With r2SCAN, we obtain for thortveitite-type manganese pyrovanadate (under uniaxial strain of +3% in the [100] direction, other dimensions fixed) a largest local spin magnetic moment μ_spin of 4.419 μB, a strain energy of 4.178 meV atom⁻¹ and a tension-positive uniaxial stress of 3.447 GPa. As measured, unstrained Mn2V2O7 (alpha, triclinic, P-1) has an ordered moment of 5.19 μB (single crystal, for Mn, 4 K, single-crystal neutron diffraction refinement).

With HSE06+D3(BJ), we obtain for a freestanding sheet of ScAsSe2Te (in the unit cell of ScSbSe2Te) (remark: doubtful) a conduction band minimum below the vacuum level of 4.52 eV.

With PBE, we obtain for ordered Ta0.5Nb0.5C [No. 123] a Debye temperature ΘD from the average sound velocity of 627.0 K.

Calculations on lead tin fluoride [No. 20] ((010) biaxial strain, ε = +2%) with HSE06@PBE yield a computed smallest direct gap of 4.215 eV. As measured, unstrained PbSnF4 (fluorite, Fm-3m) has a band gap of 3.5 eV (quenched to room temperature).

Calculations on SnGeSi4O12 [No. 5] ((001) biaxial strain, ε = -1.6%) with HSE06@PBE yield a computed energy gap of 5.60 eV.

With revPBE, we obtain for NaH [Fm-3m] an atomic volume of 14.8 Å3/atom. Experiment gives it a volume of 14.53 Å³/atom (diffraction).

With r2SCAN, we obtain for ordered Ta0.5Nb0.5VO5 [No. 6] an electron effective mass m* of 0.83 m0.

With PET-OMat-S (machine-learned potential), we obtain for ordered Ta0.2Nb0.8N [No. 12] an atomic volume of 11.1 Å3/atom.